Ag2ZnP2O7 (P42/mnm): calculated and measured properties

### Volume
| source | value | notes |
|---|---|---|
| DFT (r2SCAN) | 13.09 Å³/atom | calculated |
| expt. | 13.11 Å³/atom | diffraction |